DFT results

When tetragonal Fe₃B₂ in P4/mbm (compare: mixture) is calculated with DFT-PBEsol, the PBEsol equilibrium volume is 8.36 Å³ per atom, the formation energy calculated with the PBEsol functional is -0.335 eV/atom and the maximum local magnetic moment (PBEsol) is 1.79 μ_B.
In experiments on CoP3 (Im-3), the volume is 14.33 Å³/atom (diffraction) and the formation enthalpy is -204.7 kJ/mol (298 K, relative to white phosphorus). We ran DFT-PBEsol on skutterudite CoP₃ (compare: elements) and found that its PBEsol equilibrium volume is 13.93 Å³ per atom and its formation energy calculated with the PBEsol functional is -0.626 eV/atom.
When cubic SnAc₃I₃ in I4₁32 (compare: elements) is calculated with DFT-PBEsol, the PBEsol equilibrium volume is 41.29 Å³ per atom and the formation energy calculated with the PBEsol functional is -1.167 eV/atom.